Computed values

| Crystal | Symmetry | Theory | Result | experimental value |
|---|---|---|---|---|
| chalcopyrite AGSe | - | DFT (r2SCAN) | volume per atom 24.9 Å^3/atom | volume = 24.42 Å³/atom (diffraction) |
| half-Heusler HfCoSb | - | r2SCAN+D4 | unit-cell edge length a 6.015 Å | a = 6.04 Å |
| Cu1 Hg1 O6 Se2 | P2_1/c, #14 | DFT (PBEsol) | unit-cell edge length a 7.543 Å; lattice constant b 10.582 Å; c 7.385 Å; β 94.50 deg | - |
| strontium indate | Pnma, #62 | optB86b-vdW | volume per atom 13.4 Å^3/atom | volume = 13.10 Å³/atom (diffraction) |